First-principles data

At the MACE-MPA-0+D3(BJ) (machine-learned potential) level, antiperovskite Ca3SnO ((001) in-plane biaxial strain of -0.75%) shows a cell volume per atom of 22 Å3/atom. In the lab, unstrained Ca3SnO (Pm-3m) shows a volume of 22.59 Å³/atom (diffraction).
According to SevenNet-0 (machine-learned potential), orthorhombic tridymite (silica) (space group C2221) has a cell volume per atom of 16 Å3/atom. In experiments on it, the volume is 15.08 Å³/atom (diffraction).
At the DFT (PBE) level, Ti3B2Si (space group P63/mmc) (+1.6% biaxial strain in the (0001) plane) shows a cell volume per atom of 13 Å3/atom.
According to PET-OMat-S (machine-learned potential), NiAs-type PtBi (space group P63/mmc) has a cell volume per atom of 24 Å3/atom. Experimentally, it has a volume of 22.13 Å³/atom (diffraction).